Computed values

- ordered W0.75Mo0.25O3 in I4mm, -2.4% axial strain in the [100] direction: evGW0@r²SCAN calculated energy gap 1.3 eV
- ordered Cd0.4Mg0.6Te in I-4m2: r²SCANh calculated energy gap 2.7 eV
- BaNiGa2 in Cmcm, +1.12% shear strain between [001] and [010]: DFT (LDA) calculated energy gap 0.0 eV
- ordered W0.5Mo0.5S0.5SeTe0.5 in P3m1, +2% biaxial strain in (0001), no Poisson relaxation: r²SCAN+D3(BJ) calculated energy gap 0.0 eV
- ScCo2C in P6_222: PBEsol+DMFT calculated energy gap 0.0 eV
- Y2InGa2N5 in I4mm: hybrid DFT (HSE06) calculated energy gap 1.4 eV
- Mg2MnCl6 in C2/m, spins alternating (010) planes: B3PW91 calculated energy gap 5.0 eV
- Ag3AsO4 in R3c, +0.5% axial strain in the [11-20] direction: hybrid DFT (HSE06) calculated energy gap 1.3 eV [experiment: unstrained Ag3AsO4 (P-43n): band gap = 1.55 eV (powder, diffuse reflectance)]